Calculated properties

PW91 gives IrCoNiAl [F-43m] a net spin moment of 0.5 Bohr magnetons per atom.
DFT (PBE) predicts that SiTa [I-4m2] has an electronic density of states near the Fermi level (within about 0.2 eV) of 0.517 states/eV per atom and a mean carrier speed at the Fermi energy of 6.330 10⁵ m/s.
As measured, Ga2O3 (C2/m) has a formation enthalpy of -1080 kJ/mol (298 K). DFT (PBE) gives beta-Ga2O3 [C2/m] (remark: doubtful: it includes the strain energy of another functional's geometry) a heat of formation of -1.8 eV per atom.
As measured, ZnMgO2 (alloy, P63mc) has a band gap of 4.5 eV (film). HSEsol predicts that ZnMgO2 [P-4m2] has a calculated smallest valence-to-conduction band gap at the same k-point of 3.581 eV.
PBEsol+D3(BJ) gives a sheet of BiBr3 an EA of 4.1 eV.
DFT-LDA gives Zr2N2O [I4/mmm] (under 3 GPa) a softest optical mode frequency at q = 0 (negative if unstable) of 135.6 cm^-1.
HSE06@PBE predicts that Ge3Si3N8 [Cc] has a calculated smallest valence-to-conduction band gap at the same k-point of 4.701 eV.
HSE06+D3(BJ)-ATM gives In5GaAlN7 [R3m] (+2.4% biaxial strain in the (0001) plane) a calculated smallest valence-to-conduction band gap at the same k-point of 0.822 eV.
DFT (PBE) gives AlIn2As2Sb [P3m1] a mean atomic volume of 30 Å3/atom.
DFT (PBE) predicts that TiHfSr2O6 [Fm-3m] (+2.4% (001) biaxial strain) has a mean atomic volume of 14 Å3/atom.
WC predicts that Mo2W2GeSi7 [P4mm] (+2.4% (001) biaxial strain) has an electronic density of states near the Fermi level (within about 0.4 eV) of 0.128 states/eV per atom.
HSE06@PBE gives WMo3S8 [Pmm2] (+3% biaxial strain in the (010) plane, other dimensions held) a calculated smallest valence-to-conduction band gap at the same k-point of 1.725 eV.
As measured, GeO2 (P42/mnm) has a volume of 9.26 Å³/atom (diffraction). DFT (PBE) gives GeO2 [P6322] a mean atomic volume of 18 Å3/atom.
r2SCAN meta-GGA gives LaAlO3 [Imma] (+3.6% biaxial strain in the (001) plane) an E_strained − E_unstrained of 35.51 meV per atom and a direction-averaged in-plane stress σip (positive for tension) of 13.80 GPa.
Experiment gives TaC (Fm-3m) a volume of 11.04 Å³/atom (diffraction). revPBE gives rock-salt TaC a mean atomic volume of 11 Å3/atom.
revPBE gives Mo2Si [I4/mcm] an electronic density of states near the Fermi level (within about 0.2 eV) of 0.747 states/eV per atom.